DFT results

C30H28O4S4 (P-1) by r2SCAN+rVV10 -> mean Bader basin volume V_Bader of C 10.1 Å^3, mean Bader basin volume V_Bader of H 6.6 Å^3, mean Bader basin volume V_Bader of O 13.8 Å^3, mean Bader basin volume V_Bader of S 24.2 Å^3
NaAgMnI4 (I-4) by r2SCAN+U+rVV10 -> absolute value of the nuclear quadrupole coupling constant of iodine 313 MHz, highest I NQR frequency 83.5 MHz
LaRu2Ga2C (P4/mmm) by r²SCAN -> N(EF) 0.63 per eV per atom
Ca3Al2Si3O12 (Ia-3d) by HSE06 -> theoretical smallest direct band-gap energy Eg,dir 7.07 eV, theoretical band gap in the presence of spin-orbit coupling 7.07 eV
Tl4Sb2S5 (Cm) by r2SCAN+rVV10 -> 3p orbital population per S atom (occupied states) 4.6, mean energy of the filled sulfur 3p states measured from the valence band edge -2.46 eV
Fr2TlAuCl6 (Fm-3m) by r2SCAN+rVV10 -> atomic volume 29.6 Å^3/atom
Ra2Pb3O8 (C2/m) by r2SCAN shifted to the HSE06 gap -> theoretical absorption onset relative to the band gap 0.55 eV, optical absorption edge at 10 μm⁻¹ (direct transitions only) 3.40 eV, direct optical absorption coefficient α at λ = 589 nm 0.00 per μm, limiting efficiency of a 0.5-micrometre-thick solar cell based on the direct absorption spectrum 6.4 %
Sc4Ni2PtAu (R-3m) by r²SCAN -> N(EF) 0.57 per eV per atom
ScZrRu2 (Fm-3m) by r²SCAN -> shear modulus μ 82.7 GPa, E-modulus 215 GPa, lateral contraction ratio ν 0.30, ρ 8.39 g/cc, bulk modulus of elasticity 177 GPa, universal elastic anisotropy (AU) 0.44
LiCeSn2Br8 (P2/m) by r2SCAN+U -> atomic volume 34.2 Å^3/atom
ZrNbMoIr (F-43m), 193Ir Mössbauer spectrum by r²SCAN -> iridium isomer shift referenced to metallic iridium 1.44 mm/s, nuclear quadrupole splitting of Ir 0.00 mm/s
Sc2MgCrC (P4/mmm) by r²SCAN -> Re εr at 633 nm wavelength 5.1, imaginary part of the dielectric constant at a wavelength of 633 nm 17
Mg4IrCu2 (R-3m) by r²SCAN -> mean Bader basin volume V_Bader of Mg 6.7 Å^3, mean Bader basin volume V_Bader of Ir 31.9 Å^3, mean Bader basin volume V_Bader of Cu 29.5 Å^3
Sc3Zr2Ag (P4/mmm) by r²SCAN -> incompressibility 74 GPa
SrPtCu2 (Pmmn) by r²SCAN -> Re εr at 633 nm wavelength -4.1, imaginary part of the dielectric constant at a wavelength of 633 nm 13
Sr2Rh2Ge (C2/c) by r²SCAN -> L* 78, color coordinate a* -3, yellowness (b*) 6, C* value in CIELAB color space 6
Mg2Zn15Al2 (R-3m) by r²SCAN -> Re εr at 633 nm wavelength -31, imaginary part of the dielectric constant at a wavelength of 633 nm 42
TiTaIn2 (P4/mmm) by r²SCAN -> atomic volume 19.2 Å^3/atom
PaNbMoO6 (P-31c) by HSE06 -> max. abs. magnetic moment per Mo atom (within atomic spheres) 1.79 Bohr magnetons, max. abs. magnetic moment per Nb atom (within atomic spheres) 0.38 Bohr magnetons, max. abs. magnetic moment per Pa atom (within atomic spheres) 0.12 Bohr magnetons
NiPS (Pbcn) by r2SCAN+rVV10 -> atomic volume 15.6 Å^3/atom; vs lab value: NiPS (P213): volume 14.16 Å³/atom (diffraction)
Y3Au2In3 (P-62m) by r²SCAN -> shear modulus μ 36.3 GPa, E-modulus 94.4 GPa, lateral contraction ratio ν 0.30, ρ 8.60 g/cc, bulk modulus of elasticity 77.8 GPa, universal elastic anisotropy (AU) 0.76
GdPaMn4Si4 (P4/mmm) by r²SCAN -> absolute value of the nuclear quadrupole coupling constant of manganese 14.0 MHz, highest Mn NQR frequency 3.93 MHz
BaSn2 (P-3m1) by r²SCAN -> ε″ (interband, 0.5 eV) 16, ε″ (interband, 0.75 eV) 13, ε″ (interband, 1 eV) 11, ε″ (interband, 1.25 eV) 10, ε″ (interband, 1.5 eV) 16, ε″ (interband, 2 eV) 19
CaIn4 (C2/m) by r²SCAN -> mean Bader basin volume V_Bader of Ca 16.1 Å^3, mean Bader basin volume V_Bader of In 30.4 Å^3